DFT results

DFT-HSE06 gives In3Ga3P2As4 [Cm] a calculated direct gap Eg,dir of 0.784 eV.

DFT-PBE predicts that TaLiO3 [Cmcm, no. 63] has a calculated direct gap Eg,dir of 3.701 eV. When TaLiO3 (R3c) is measured, the smallest direct gap is 4.9 eV (298 K).

PBEsol+D3(BJ) predicts that AuI [P42/ncm, no. 138] (+3% biaxial strain in the (001) plane) has a calculated direct gap Eg,dir of 1.768 eV.

HSE06@PBE predicts that HfGe3O8 [P-4m2, no. 115] (at 12 GPa) has a calculated direct gap Eg,dir of 4.798 eV.

DFT-PBEsol predicts that NbTaO5 [Pmm2, no. 25] has a calculated direct gap Eg,dir of 2.581 eV.

PBE+D3 predicts that Zn5MgO6 [Cm, no. 8] (-1.2% uniaxial strain along [100]) has a calculated direct gap Eg,dir of 1.262 eV.

PBE0 gives ordered W0.75Mo0.25Se1.5Te0.5 [Pmm2, no. 25] (+5.4% shear strain between [010] and [001]) a calculated direct gap Eg,dir of 2.131 eV.

PBE0 gives ordered Sc0.5In0.25Ga0.25N [P21/m, no. 11] (-2.4% biaxial strain in the (001) plane) a calculated direct gap Eg,dir of 3.204 eV.

revPBE predicts that scheelite ZrGeO4 has a calculated direct gap Eg,dir of 3.641 eV.

DFT-PBEsol gives GaSc4YN6 [Cm, no. 8] (on the lattice of YSc4InN6) a calculated direct gap Eg,dir of 0.482 eV.

DFT-HSE06 gives Mo2WO9 [P-3m1] (at 7.5 GPa) a calculated direct gap Eg,dir of 1.347 eV.

HSE06@PBE gives ordered Ga0.25Al0.75P0.75As0.25 [Cm, no. 8] (+2% biaxial strain in the (001) plane) a calculated direct gap Eg,dir of 2.246 eV.

LAK gives cubic BaSnO3 [Pm-3m] a calculated direct gap Eg,dir of 2.076 eV. As measured, it has a smallest direct gap of 3.1 eV (cubic perovskite, single crystal, optical transmission).

optB88-vdW gives ordered GeS0.25Se0.5Te0.25 [Pm, no. 6] a calculated direct gap Eg,dir of 0.868 eV.

DFT-PBE gives Pb2SSe [R-3m] (-1.5% uniaxial strain along [1-100]) a calculated direct gap Eg,dir of 0.435 eV. Measurements on unstrained PbS0.5Se0.5 (alloy, Fm-3m) find a band gap of 0.33 eV (300 K).

GW (G0W0 from PBE) predicts that ordered AlSe0.75S0.25 [P3m1, no. 156] has a calculated direct gap Eg,dir of 3.329 eV.

r2SCAN+rVV10 gives a 2D sheet of GeSb2Se4 (+1.6% biaxial strain in its plane) (remark: doubtful: the gap is so narrow that the bands may be crossed or inverted) a calculated direct gap Eg,dir of 0.383 eV.

HSEsol gives wurtzite AlAs [P63mc] a calculated direct gap Eg,dir of 2.470 eV. As measured, AlAs (zincblende, F-43m) has a smallest direct gap of 2.95 eV (300 K).

DFT-r2SCAN gives AlGa2As3 [I-4m2] a calculated direct gap Eg,dir of 1.426 eV.

DFT-HSE06 predicts that AlGaInAs3 [P3m1, no. 156] has a calculated direct gap Eg,dir of 0.829 eV.

PBE0@PBE gives Ta3SeI7 [P63mc] (at 4 GPa) a calculated direct gap Eg,dir of 1.907 eV.

rSCAN gives ordered WS1.5Se0.5 [P3m1, no. 156] (+1% biaxial strain in the (0001) plane) a calculated direct gap Eg,dir of 1.389 eV.

HSE06@PBE predicts that Al3YLa2O9 [Cmmm, no. 65] (+3.6% biaxial strain in the (001) plane) has a calculated direct gap Eg,dir of 4.781 eV.

DFT (LDA) predicts that TaScBa2O6 [P4/mmm, no. 123] has a calculated direct gap Eg,dir of 1.019 eV. In experiments on TaScBa2O6 (Fm-3m), the band gap is 4.66 eV (powder, diffuse reflectance).